r2SCAN meta-GGA predicts that ordered Mg0.5Cd0.5SiAs2 [I-4] has a CBM effective mass of 0.23 mₑ.
DFT (PBEsol) predicts that ScRhCu2 [P4/mmm] has an elastic constant C33 of 210.5 GPa, an elastic constant C44 of 96.63 GPa, a direction-averaged ωp of 3.293 eV, a Drude plasma frequency for light polarized in the basal plane of 3.383 eV, an intraband plasma frequency ωp (E ∥ c) of 3.105 eV and a ⟨ρλ⟩ (orientational average) of 28.06 10⁻¹⁶ Ω m².
r2SCAN meta-GGA predicts that Rb2KIrBr6 [Fm-3m] has a volume per atom of 34 Å³/atom.
HSE06 hybrid DFT gives B3 BeSe (under biaxial strain of -1.5% in the (001) plane) a calculated energy gap of 3.4 eV. Experimentally, unstrained BeSe (F-43m) has a band gap of 4.0 eV.
vdW-DF3-opt1 gives BaSrCuO2Se [I4/mmm] a volume per atom of 19 Å³/atom.
GFN1-xTB (tight binding) predicts that WMoSe4 [R3m] (remark: doubtful: it relaxed to a cell whose proportions differ from the given one's by over 8%) has a calculated Eg (direct) of 1.327 eV. Experimentally, WMoSe4 (alloy, P63/mmc) has a smallest direct gap of 1.56 eV (optical absorption at room temperature).
DFT-LDA predicts that Zn2BiSbO6 [R-3] (remark: without LO-TO splitting) has a maximum zone-center phonon frequency (no LO-TO splitting) of 625 cm^-1.
HSE06 hybrid DFT gives TlSe-type In0.5Ga0.5Se a calculated energy gap of 0.0 eV.